First-principles data

tetragonal TaMo2 (I4/mmm, #139) was studied in DFT-r2SCAN, where its atomic volume equals 16 Å³ per atom.
When MnMoO4 (C2/m) is measured, the volume is 14.23 Å³/atom (diffraction). wolframite-type MnMoO4 was studied in DFT-r2SCAN, where its atomic volume equals 11 Å³ per atom.